DFT results

| Crystal | Symmetry | System | experiment | Functional | Remark | Result |
|---|---|---|---|---|---|---|
| orthorhombic AlGa3Ta4 | No. 25 | +1.5% uniaxial strain along [001] | - | MACE-MPA-0 (machine-learned potential) | - | mean atomic volume 16 Å^3/atom |
| cubic Ag2HfO6S | No. 225 | at 7.5 GPa | - | HSE06 | - | a-axis lattice constant 7.379 Å; ρ_calc 8.635 g cm⁻³; mean nearest-neighbour distance 1.879 Å; minimum first-shell distance around Hf 2.045 Å; longest center-to-vertex distance in the Hf coordination polyhedron 2.045 Å; volume change -3.069 % |
| fluorite O2Ti | No. 225 | - | O2Ti (P42/mnm): Poisson's ratio = 0.276 (Hill average of measured elastic constants); O2Ti (phase not stated): shear modulus = 111.5 GPa (ceramic, pore-free); O2Ti (rutile, P42/mnm): Young's modulus = 290 GPa | Buckingham (force field) | - | polycrystalline shear modulus in the Voigt-Reuss-Hill approximation 121.6 GPa; E_Hill 317.1 GPa; total energy with respect to the Pbcn structure 181.9 meV atom⁻¹; VRH Poisson's ratio 0.304 |
| Cu2CdCl4 | I-42m | - | - | HSE06 | - | ρ_calc 3.648 g cm⁻³; mean nearest-neighbour distance 2.381 Å; a-axis lattice constant 5.505 Å; unit-cell parameter c 11.46 Å; mean distance d_avg of the 4 nearest atoms from the Cd site 2.500 Å |
| orthorhombic Re3TaTi | No. 42 | at 5 GPa | - | AM05 | - | computed band gap E_g 0.0 eV |
| V2Re7 | P-3m1 | -2.4% biaxial strain in the (0001) plane, other dimensions held | - | MS0 | - | computed band gap E_g 0.0 eV |
| monoclinic Cu2F4O2Ru | No. 12 | - | - | SevenNet-0 (machine-learned potential) | without LO-TO splitting | highest phonon wavenumber at q = 0 (without LO–TO splitting) 920 cm^-1 |
| orthorhombic AgSbZr | No. 62 | - | - | PBEsol | - | ρ_calc 8.641 g cm⁻³; mean nearest-neighbour distance 2.794 Å; a-axis lattice constant 7.020 Å; unit-cell edge length b 4.042 Å; unit-cell parameter c 8.692 Å; mean distance d_avg of the 4 nearest atoms from the Ag site 2.769 Å |
| rhombohedral I2Sr2Te | No. 166 | - | - | PBEsol+D3(BJ) | - | electron band mass 0.57 m_0 |
| orthorhombic Al4CoRh | No. 65 | - | - | r2SCAN | - | computed band gap E_g 0.0 eV |
| triclinic C22H12S4 | No. 2 | - | - | r²SCAN+rVV10 | doubtful: the cell isn't fully relaxed | reciprocal of the direction-averaged inverse hole effective mass 3.776 m_0 |
| hexagonal AuCuIn | No. 187 | - | - | r²SCAN+rVV10 | - | density of states within about 0.4 eV of the Fermi energy 0.247 states/eV per atom |